## Rb2ScInI4Br2 (P-1)
r²SCAN results
calculated energy gap: 2.22 eV

## In6As5N (P31m)
GGA-PBEsol results
calculated energy gap: 0.00 eV

## trigonal K3 Nb2 O8 Y1 (P-3m1)
B3LYP+SOC results
calculated energy gap: 6.24 eV

## orthorhombic Al1 As2 Ga3 P2 (Fmm2), shear strain of +1.8% between the [010] and [001] directions
HSE06 results
calculated energy gap: 1.85 eV

## orthorhombic F3 H2 P1 (Cmcm), at 2 GPa
optB88-vdW results
calculated energy gap: 6.37 eV

## monoclinic aluminum selenide (Cc), ε_biax = +1% in the (001) plane
r²SCAN results
calculated energy gap: 2.50 eV
expt.: unstrained Al2Se3 (α, monoclinic, Cc): band gap = 3.1 eV

## AlB2As3 (Cm)
MS-PBEl results
calculated energy gap: 0.53 eV

## TiNbRu3Ga (Amm2)
HSE06 results
calculated energy gap: 0.00 eV

## monoclinic Au1 Cl2 I1 K4 (P2/m)
DD-RSH-CAM results
calculated energy gap: 4.59 eV

## tetragonal ordered Hf₀.₂₅Ti₀.₇₅ (P4/mmm)
r²SCAN+SOC results
calculated energy gap: 0.00 eV

## trigonal ordered In₁.₅Ga₀.₅Sb (P-3m1)
rSCAN results
calculated energy gap: 0.00 eV

## Ba2CuAu (P63/mmc), +1.5% uniaxial strain along [1-100], other dimensions held
HSE06 results
calculated energy gap: 0.00 eV

## Li2La4Pd3Pt3 (I4/mmm)
GGA-PBEsol results
calculated energy gap: 0.00 eV

## monoclinic Ba₂BiTaO₆, ε_biax = +3% in the (100) plane
GLLB-SC results
calculated energy gap: 4.31 eV
expt.: Ba2BiTaO6 (R-3): band gap = 3.2 eV (film, 40 nm, optical absorption)

## hexagonal Cu1 N1 S1 Si1 (P6₃mc)
LDA results
calculated energy gap: 0.00 eV

## B4P2AsSb (Amm2)
mBJ results
calculated energy gap: 1.17 eV